{"formula": "Zr2PbSrO6", "sg": "I-42m", "xc": "DFT (PBEsol)", "remark": "doubtful", "hole mass (harmonic mean over directions) [m_e]": 1.627}
{"formula": "HZO", "sg": "P21", "case": "+0.8% equibiaxial strain in (100)", "xc": "revPBE", "hole mass (harmonic mean over directions) [m_e]": 2.485}
{"formula": "NbTa2PO10", "sg": "Amm2", "xc": "DFT (PBE)", "remark": "doubtful", "hole mass (harmonic mean over directions) [m_e]": 2.329}
{"formula": "Sn4S2TeSe", "sg": "Pm", "xc": "optB88-vdW", "hole mass (harmonic mean over directions) [m_e]": 0.623}
{"formula": "Al2InSc3N6", "sg": "C2", "xc": "DFT-LDA", "hole mass (harmonic mean over directions) [m_e]": 0.527}
{"formula": "B6N5P", "sg": "Cm", "case": "+2% equibiaxial strain in (010)", "xc": "DFT (PBEsol)", "remark": "doubtful", "hole mass (harmonic mean over directions) [m_e]": 0.301}
{"formula": "tellurium dioxide", "case": "sheet", "xc": "DFT (PBE)", "remark": "doubtful", "hole mass (harmonic mean over directions) [m_e]": 0.629}
{"formula": "B1 rubidium chloride", "xc": "DFT-LDA", "hole mass (harmonic mean over directions) [m_e]": 1.369}
{"formula": "NbTaLi2O6", "sg": "R3", "xc": "DFT (PBE)", "hole mass (harmonic mean over directions) [m_e]": 2.135}
{"formula": "Zr2SrBaO6", "sg": "Amm2", "case": "ε = +2.4% along [001], all other strain components zero", "xc": "DFT-LDA", "remark": "doubtful", "hole mass (harmonic mean over directions) [m_e]": 1.562}
{"formula": "Al3As2Sb", "sg": "P3m1", "xc": "DFT-LDA", "hole mass (harmonic mean over directions) [m_e]": 0.193}
{"formula": "Cs2Ag2TiSe4", "sg": "P42/mcm", "xc": "DFT (PBEsol)", "hole mass (harmonic mean over directions) [m_e]": 0.488, "shear modulus (Hill average) [GPa]": 13.88, "Young's modulus (Hill average) [GPa]": 35.32, "elastic constant C11 [GPa]": 53.32, "elastic constant C12 [GPa]": 14.29}
{"formula": "SnPbSr2O6", "sg": "I4/m", "case": "at a pressure of 6 GPa", "xc": "r2SCAN meta-GGA", "hole mass (harmonic mean over directions) [m_e]": 0.961}
{"formula": "ZrHfBa2O6", "sg": "Fm-3m", "case": "-1% equibiaxial strain in (001)", "xc": "DFT (PBEsol)", "remark": "doubtful", "hole mass (harmonic mean over directions) [m_e]": 1.162}
{"formula": "SnZrPb2O6", "sg": "P4mm", "case": "fixed Pb2ZrTiO6 cell", "xc": "DFT (PBEsol)", "hole mass (harmonic mean over directions) [m_e]": 0.586}
{"formula": "ZnMg5O6", "sg": "C2/m", "case": "+1% equibiaxial strain in (001)", "xc": "DFT (PBE)", "hole mass (harmonic mean over directions) [m_e]": 1.691, "energy relative to the unstrained cell [meV/atom]": 1.922, "mean in-plane stress, positive in tension [GPa]": 3.420}
{"formula": "rhombohedral germanium telluride", "measured": "hole mass 0.3 m_e (2e+20 carriers per cm³, density-of-states), shear modulus 23.4 GPa (ultrasonic pulse-echo time of flight), Young's modulus 50.9 GPa (resonant ultrasound spectroscopy at room temperature)", "xc": "PW91", "hole mass (harmonic mean over directions) [m_e]": 0.202, "shear modulus (Hill average) [GPa]": 23.76, "Young's modulus (Hill average) [GPa]": 57.59, "elastic constant C11 [GPa]": 87.93, "elastic constant C12 [GPa]": 18.19}
{"formula": "KCsH4SO5", "sg": "Cm", "xc": "DFT (PBE)", "remark": "doubtful", "hole mass (harmonic mean over directions) [m_e]": 3.616}
{"formula": "beta-mercurous molybdate", "xc": "DFT-LDA", "hole mass (harmonic mean over directions) [m_e]": 0.802}
{"formula": "rhombohedral perovskite AlBiO3", "case": "shear strain of +1.8% between the [0001] and [1-100] directions", "xc": "DFT (PBE)", "remark": "doubtful", "hole mass (harmonic mean over directions) [m_e]": 1.944}
{"formula": "BiCa4SbO", "sg": "I4mm", "xc": "DFT (PBE)", "hole mass (harmonic mean over directions) [m_e]": 0.222}
{"formula": "SnGe7Se5Te3", "sg": "Pm", "xc": "DFT-LDA", "hole mass (harmonic mean over directions) [m_e]": 0.307}
{"formula": "Ge8S2Se5Te", "sg": "Pm", "case": "+2% uniaxial strain along [100], other dimensions held", "xc": "r2SCAN meta-GGA", "hole mass (harmonic mean over directions) [m_e]": 0.477}
{"formula": "Y2Sc4InN7", "sg": "R3m", "case": "+3% biaxial strain in the (11-20) plane, other dimensions held", "xc": "DFT (PBE)", "hole mass (harmonic mean over directions) [m_e]": 0.429, "energy relative to the unstrained cell [meV/atom]": 28.76, "mean in-plane stress, positive in tension [GPa]": 11.52}
{"formula": "Si2GeO6", "sg": "C222", "case": "+2% equibiaxial strain in (001)", "xc": "PBE+D3(BJ)", "remark": "doubtful", "hole mass (harmonic mean over directions) [m_e]": 2.654}
{"formula": "ZrPtGe", "sg": "F-43m", "xc": "DFT (PBEsol)", "hole mass (harmonic mean over directions) [m_e]": 0.393, "shear modulus (Hill average) [GPa]": 65.08, "Young's modulus (Hill average) [GPa]": 171.9, "elastic constant C11 [GPa]": 224.8, "elastic constant C12 [GPa]": 127.2}
{"formula": "ZrSrO2Te", "sg": "P4/mmm", "xc": "DFT (PBEsol)", "remark": "doubtful", "hole mass (harmonic mean over directions) [m_e]": 1.763}
{"formula": "TiZnCdSe4", "sg": "I-4", "xc": "DFT (PBEsol)", "hole mass (harmonic mean over directions) [m_e]": 0.755}
{"formula": "ScLuSi2O7", "sg": "C2", "xc": "DFT (PBEsol)", "hole mass (harmonic mean over directions) [m_e]": 3.045}
{"formula": "InGa3Al2N6", "sg": "Cm", "xc": "DFT (PBEsol)", "hole mass (harmonic mean over directions) [m_e]": 0.586}
{"formula": "SnHf2GeO8", "sg": "Cmmm", "case": "+1.5% equibiaxial strain in (010)", "xc": "DFT (PBEsol)", "hole mass (harmonic mean over directions) [m_e]": 1.737, "energy relative to the unstrained cell [meV/atom]": 9.060, "mean in-plane stress, positive in tension [GPa]": 8.455}
{"formula": "In3Sc2Y3N8", "sg": "Cm", "xc": "r2SCAN meta-GGA", "hole mass (harmonic mean over directions) [m_e]": 0.558}